Computed values

Formula	Space group	Theory	Result	lab value
KHg2AlS4	I222	r2SCAN+rVV10	conduction-band effective mass 0.29 m₀	-
Fr2VSeS2	C2/m	r2SCAN+rVV10	b-axis hole mass mh,b 2.2 m₀; effective hole mass along a direction tilted 6° from the c axis 25 m₀	-
HfTiO4	P21212	r²SCAN	band gap pressure coefficient 20.9 meV/GPa; theoretical derivative of the band gap with respect to ln V -4.58 eV; theoretical aV (lowest direct gap) -4.58 eV; bulk modulus of elasticity 219 GPa	HfTiO4 (columbite-type (alpha-PbO2), disordered cations, Pbcn): bulk modulus 147 GPa (ceramic, 300 K, high-pressure x-ray diffraction)
Rb2TbDyS4	P2/m	r2SCAN+rVV10	ΔHf -2.2 eV/atom	-
MgIrSi2	Cmcm	r²SCAN	real part of the dielectric function at 633 nm 7.5; ε″(633 nm) 11	-
RhPt3Sb8	R-3	r²SCAN	absorptive part of the interband relative permittivity at 0.5 eV 25; absorptive part of the interband relative permittivity at 0.75 eV 10; absorptive part of the interband relative permittivity at 1 eV 8.7; absorptive part of the interband relative permittivity at 1.25 eV 15; absorptive part of the interband relative permittivity at 1.5 eV 17; absorptive part of the interband relative permittivity at 2 eV 30	-
C8H6Br2CdN4	Cmcm	r2SCAN+rVV10	electron effective mass me* along the c direction 2.2 m₀; me* along b 36 m₀	-
Cs2SbAs	Imm2	r2SCAN+rVV10	energy separation between the two highest valence bands 1.83 eV	-
Cr4Al11	P-1	r²SCAN	elastic modulus c45 5.2 GPa; elastic modulus c46 -2.1 GPa; elastic modulus c56 4.1 GPa	-
C10H4Cl5NO2S	P-1	r2SCAN+rVV10	theoretical smallest direct gap 2.36 eV	-
MgGa2Al2	I4/mmm	r²SCAN	mean Bader charge on magnesium atoms 1.50 e; mean Bader charge on gallium atoms -2.04 e; mean Bader charge on aluminum atoms 1.28 e	-
AgMn3(BO3)4	R32	r2SCAN+U	volume per atom 10 Å3/atom	-
Cu2SnS3	Fdd2	r²SCAN	Cu 3d PDOS at EF (states/eV/Cu atom) 0.012; Sn 5s PDOS at EF (states/eV/Sn atom) 0.001; Sn 5p PDOS at EF (states/eV/Sn atom) 0.001; S 3p PDOS at EF (states/eV/S atom) 0.008	-
Ti6CuSn2	P-62m	r²SCAN	ΔHf -0.2 eV/atom	-
Ag2Co3(P2O7)2	P-1	r2SCAN+U	per-atom electron population of the occupied O(2p) states 5.1; oxygen 2p band centre (filled states only, valence band top at zero) -3.97 eV	-
Zr6CO2	P-31m	r²SCAN	shortest Zr–C bond length 2.29 Å; shortest Zr–O bond length 2.31 Å	-